Computed values

At the PET-OMAD-S+D3(BJ) (machine-learned potential) level, α-BeI2 (space group Ibam) shows a lowest optical phonon at the zone centre (negative if imaginary) of 52.74 cm⁻¹. At the r2SCAN meta-GGA level, a sheet of PdNb2Te6 (-1.5% biaxial strain in its plane) shows a calculated band gap of 0.0 eV. According to WC, La2PdAuSi4 (space group Amm2) has a density of states within about 0.2 eV of the Fermi level of 0.467 states/eV per atom. According to SevenNet-0 (machine-learned potential), Sr2HfTiO6 (space group P4/mmm) has a volume of 13 Å³/atom. According to PBE+D3(BJ), zinc silicon nitride (space group P-6m2) (remark: without LO-TO splitting) has a highest zone-center phonon frequency of 720 cm-1. In experiments on GaN (F-43m), the band gap is 3.23 eV (cubic, 300 K). According to GW (G₀W₀@PBE), zinc-blende gallium mononitride has a calculated band gap of 2.4 eV. At the GGA-PBEsol level, Sn3Ge3N8 (space group Pm) shows a mean electron effective mass of 0.14 m_e. As measured, SiO2 (amorphous) has an electronic permittivity of 2.13. At the GGA-PBE level, silicon(IV) oxide (space group C2/c) shows a lowest optical phonon at the zone centre (negative if imaginary) of 60.73 cm⁻¹ and a mean electronic relative permittivity of 2.202. At the rVV10 level, CdGe2I6 (space group P-3m1) shows an elastic constant C33 of 28.89 GPa, an elastic constant C44 of 6.40 GPa and a Poisson's ratio (Hill average) of 0.298. At the Stillinger-Weber (force field) level, Hg3S2Se (space group Cm) shows a bulk modulus of 62 GPa. According to r²SCAN+SOC, Au2PbP2 (space group Cmcm) has a density of states within about 0.2 eV of the Fermi level of 0.294 states/eV per atom. Experiment gives Ga2Se3 (α, sphalerite, F-43m) at ambient pressure a smallest direct gap of 2.1 eV. According to HSE06@PBE, gallium sesquiselenide (space group P6122) (pressurized to 1.5 GPa) has a calculated smallest direct gap of 2.234 eV. According to r2SCAN meta-GGA, Sn2ZrGeS4Se4 (space group C2) has a formation energy of -0.6 eV/atom. According to PBEsol+D3(BJ), AgAlO2 (space group P63/mmc) (remark: doubtful) has a hole mass (harmonic mean over directions) of 2.321 m_e. In the lab, Ag3Sn (Pmmn) shows a volume of 18.49 Å³/atom (diffraction). According to WC, Ag3Sn (space group Pm-3m) has a volume of 18 Å³/atom. According to HSE06 hybrid DFT, H2CoO2 (space group P-3m1) has a largest spin moment on one atom of 2.742 μB.